Calculated properties

DFT (r2SCAN) gives Re<sub>6</sub>Cu<sub>3</sub>NaTe<sub>3</sub>S<sub>8</sub> [R-3c] a volume of 23.6 Å³/atom.
When BaTeF6 (Fdd2) is measured, the volume is 16.11 Å³/atom (diffraction). r2SCAN+rVV10 gives BaTeF6 [R-3] a volume of 14.8 Å³/atom.
r2SCAN+rVV10 predicts that HgZn2Se3 [Imm2] has a volume of 24.4 Å³/atom.
DFT (r2SCAN) gives WB<sub>6</sub>O<sub>12</sub> [R-3] a volume of 11.1 Å³/atom.
DFT (r2SCAN) gives CmO<sub>2</sub> [Fm-3m] a volume of 13.3 Å³/atom.
DFT (r2SCAN) predicts that Y2W3O12 [I41/a] has a volume of 13.4 Å³/atom.
r2SCAN+rVV10 gives TiTe<sub>2</sub>O<sub>6</sub> [P2<sub>1</sub>] a volume of 13.9 Å³/atom.
r2SCAN+U gives MoAlO<sub>3</sub> [P-6m2] a volume of 10.5 Å³/atom.
DFT (r2SCAN) gives Al<sub>2</sub>BiYS<sub>6</sub> [Pmn2<sub>1</sub>] a volume of 20.4 Å³/atom.
HSE06+D3 gives PF<sub>3</sub> (phosphorus trifluoride) [P6<sub>3</sub>mc] a volume of 19.0 Å³/atom.
r2SCAN+rVV10 gives AlGaHgSiAs<sub>4</sub> [P-42<sub>1</sub>m] a volume of 23.1 Å³/atom.
DFT (r2SCAN) predicts that BiPdIr<sub>2</sub>Hf<sub>2</sub>ScSb<sub>2</sub> [Imm2] has a volume of 21.4 Å³/atom.
DFT (r2SCAN) gives Ti<sub>2</sub>ZrCu<sub>3</sub>Na<sub>6</sub>O<sub>12</sub> [C2/m] a volume of 11.0 Å³/atom.
DFT (r2SCAN) gives Nb4C3O2 [R-3m] a volume of 11.7 Å³/atom.
vdW-DF-cx predicts that Nb<sub>3</sub>TiS<sub>8</sub> [P2/m] has a volume of 18.5 Å³/atom.
DFT (r2SCAN) gives Fe2CoRh [P4/mmm] a volume of 12.5 Å³/atom.